{"compound": "Ti2CuAl", "space_group": "P4/mmm", "method": "DFT-PBEsol", "magnetic moment [μB/atom]": 0.0}
{"compound": "Zn6S5Se", "space_group": "P3m1", "method": "DFT-PBEsol", "volume per atom [Å^3/atom]": 20}
{"compound": "fluorite TiO2", "space_group": "Fm-3m", "method": "rigid-ion Morse (force field)", "structural energy difference relative to the P3121 form [meV/atom]": 544.6}
{"compound": "KPb2PCl2", "space_group": "P-6m2", "method": "DFT-PBEsol", "bulk modulus [GPa]": 35}
{"compound": "Zr2Br5Cl3", "space_group": "P1", "system": "-1.2% (010) biaxial strain", "method": "PBE0@PBE", "calculated lowest direct bandgap [eV]": 4.951}
{"compound": "InGaO3 II", "method": "DFT-r2SCAN", "volume per atom [Å^3/atom]": 12, "experiment": "volume 11.42 Å³/atom (diffraction)"}
{"compound": "TiMoN2", "space_group": "P-6", "system": "+1% uniaxial strain along [11-20]", "method": "DFT-PBE", "remark": "doubtful", "density of states N(E) averaged over approximately E_F ± 0.4 eV [states/eV per atom]": 0.241}
{"compound": "Na2BiSbO6", "space_group": "R3", "system": "+2% biaxial strain in the (0001) plane, other dimensions held", "method": "DFT-PBE", "average nearest-neighbour interatomic distance [Å]": 2.130, "smallest first-neighbour distance of bismuth [Å]": 2.157, "longest Bi–neighbour distance in the first coordination sphere [Å]": 2.187}
{"compound": "CuSO3", "space_group": "P21/m", "method": "PBE+D3(BJ)", "density [g/cm3]": 3.942, "average nearest-neighbour interatomic distance [Å]": 1.636, "cell parameter a [Å]": 5.160, "lattice parameter b [Å]": 6.577, "c lattice constant [Å]": 7.131, "∠(a, c) of the conventional cell [°]": 91.16}
{"compound": "NiAs-type MnSe", "space_group": "P63/mmc", "system": "+1% biaxial strain in the (0001) plane", "method": "DFT-r2SCAN", "magnetic moment [μB/atom]": 0.0}
{"compound": "Li4ClI3", "space_group": "Cm", "system": "under 0.5 GPa", "method": "HSE06+D3(BJ)", "calculated E_gap [eV]": 5.3}
{"compound": "K5AgS3", "space_group": "P-62m", "method": "PW91", "formation energy per atom [eV atom⁻¹]": -0.9}
{"compound": "LuIn2Bi2As", "space_group": "P-6m2", "method": "PBE+D3(BJ)", "density [g/cm3]": 6.886, "average nearest-neighbour interatomic distance [Å]": 2.776, "cell parameter a [Å]": 4.750, "c lattice constant [Å]": 11.08, "mean bond length between the Lu site and its 3 nearest neighbours [Å]": 2.742}
{"compound": "AgMg2GaSe4", "space_group": "Pmn21", "method": "DFT-PBEsol", "volume per atom [Å^3/atom]": 25}
{"compound": "GeSi3", "space_group": "R3m", "system": "-1.2% (0001) biaxial strain", "method": "PBE0", "calculated lowest direct bandgap [eV]": 2.683}
{"compound": "HfGeO4", "space_group": "Pmn21", "system": "on the lattice of HfTiO4", "method": "DFT-PBEsol", "hole effective mass (harmonic mean over directions) [m0]": 3.284}
{"compound": "TiMoH", "space_group": "Cm", "system": "-3% [001] uniaxial strain", "method": "DFT-PBEsol", "longest Ti–neighbour distance in the first coordination sphere [Å]": 1.862, "average lateral strain [%]": 1.550}
{"compound": "MnTe", "space_group": "P63/mmc", "system": "+2.4% (0001) biaxial strain", "method": "DFT-PBEsol", "volume per atom [Å^3/atom]": 22, "experiment": "unstrained MnTe (Fm-3m): volume 26.73 Å³/atom (diffraction)"}
{"compound": "Cd4S3Se", "space_group": "Pmm2", "method": "DFT-r2SCAN", "lowest Γ-point phonon frequency excluding acoustic modes (imaginary reported as negative) [1/cm]": 41.05}
{"compound": "TaNbBi2", "space_group": "Imm2", "method": "DFT (LDA)", "bulk modulus [GPa]": 131}
{"compound": "Si2Bi2O", "space_group": "I4/mmm", "system": "under 3 GPa", "method": "DFT-PBE", "cell parameter a [Å]": 5.265, "c lattice constant [Å]": 10.31, "density [g/cm3]": 5.697, "average nearest-neighbour interatomic distance [Å]": 2.098, "smallest first-neighbour distance of oxygen [Å]": 1.631, "longest O–neighbour distance in the first coordination sphere [Å]": 1.631}
{"compound": "Si8C7Ge", "space_group": "P3m1", "method": "revPBE", "density of states N(E) averaged over approximately E_F ± 0.4 eV [states/eV per atom]": 0.106}
{"compound": "SnGe3", "space_group": "P-3m1", "system": "+1.6% (0001) biaxial strain, out-of-plane dimension fixed", "method": "DFT-PBEsol", "lowest Γ-point phonon frequency excluding acoustic modes (imaginary reported as negative) [1/cm]": 36.98}
{"compound": "Sn3GeS2Se6", "space_group": "P-3m1", "method": "PET-OMat-S+D3(BJ) (machine-learned potential)", "volume per atom [Å^3/atom]": 24}
{"compound": "La2CdMoO6", "space_group": "R-3", "method": "MACE-MPA-0 (machine-learned potential)", "elastic stiffness coefficient c11 [GPa]": 191.4, "elastic stiffness coefficient c12 [GPa]": 122.3, "elastic stiffness coefficient c13 [GPa]": 58.57, "elastic stiffness coefficient c33 [GPa]": 119.9, "elastic stiffness coefficient c44 [GPa]": 6.92}
{"compound": "Cd2SSe", "space_group": "P3m1", "method": "WC", "calculated lowest direct bandgap [eV]": 0.700}
{"compound": "Cu2Ga2S3Se", "space_group": "C2", "system": "C2 ordering, 42% unlike pairs", "method": "HSEsol", "calculated E_gap [eV]": 1.9, "experiment": "CuGaS1.5Se0.5 (alloy, I-42d): band gap 2.29 eV (experimental value quoted from Samanta)"}
{"compound": "Ir6AgNi", "space_group": "P-6m2", "method": "DFT (LDA)", "remark": "doubtful: it includes the strain energy of another functional's geometry", "formation energy per atom [eV atom⁻¹]": 0.4}
{"compound": "Cd2HgS2Se", "space_group": "P3m1", "system": "+0.8% (0001) biaxial strain", "method": "PET-OMAD-S (machine-learned potential)", "energy relative to the unstrained structure [meV/atom]": 0.881, "mean in-plane normal stress in the tension-positive convention [GPa]": 0.695}
{"compound": "stannite Cu2ZnGeTe4", "system": "+1% (001) biaxial strain", "method": "DFT-r2SCAN", "energy relative to the unstrained structure [meV/atom]": 1.061, "mean in-plane normal stress in the tension-positive convention [GPa]": 0.661}
{"compound": "SnGe3O8", "space_group": "C2/m", "system": "+1% (001) biaxial strain", "method": "PBE0@PBE", "calculated lowest direct bandgap [eV]": 3.161}
{"compound": "NbSe2", "space_group": "R-3m", "method": "rVV10", "density of states N(E) averaged over approximately E_F ± 0.2 eV [states/eV per atom]": 0.598, "average Fermi velocity [10⁵ m/s]": 4.693}